Ag3PS4 (Pmn21): theory against experiment

### Volume
| source | value | notes |
|---|---|---|
| SevenNet-0 (machine-learned potential) | 22.24 Å³/atom | calculated |
| PET-OMat-S+D3(BJ) (machine-learned potential) | 20.59 Å³/atom | calculated |
| DFT-LDA | 19.84 Å³/atom | calculated |
| r2SCAN+rVV10 | 20.86 Å³/atom | calculated |
| PET-OMat-S (machine-learned potential) | 21.92 Å³/atom | calculated |
| SevenNet-l3i5+D3(BJ) (machine-learned potential) | 21.06 Å³/atom | calculated |
| r2SCANh | 21.53 Å³/atom | calculated |
| GGA-PBEsol | 20.62 Å³/atom | calculated |
| the RPA on the volume (on r2SCAN's orbitals) | 21.19 Å³/atom | calculated |
| OFR2 | 20.7 Å³/atom | calculated |
| HSE | 21.99 Å³/atom | calculated |
| PET-OMAD-S (machine-learned potential) | 20.47 Å³/atom | calculated |
| MACE-MPA-0 (machine-learned potential) | 22.22 Å³/atom | calculated |
| r²SCAN | 21.47 Å³/atom | calculated |
| experiment | 21.32 Å³/atom | diffraction |

### Band gap
| source | value | notes |
|---|---|---|
| GGA-PBE | 1.12 eV | calculated |
| r2SCAN+D3(BJ) | 1.65 eV | calculated |
| PBE0 | 3.01 eV | calculated |
| GGA-PBEsol | 0.98 eV | calculated |
| HSE | 2.25 eV | calculated |
| PBE+D3 | 1.07 eV | calculated |
| G0W0 with spin-orbit coupling | 2.32 eV | calculated |
| EV93 | 1.63 eV | calculated |
| GLLB-SC | 2.33 eV | calculated |
| GW (G₀W₀@r2SCAN) | 2.16 eV | calculated |
| B3LYP | 2.59 eV | calculated |
| DD-RSH-CAM | 2.65 eV | calculated |
| r²SCAN | 1.52 eV | calculated |
| Hartree-Fock | 9.21 eV | calculated |
| experiment | 2.43 eV | powder, diffuse reflectance |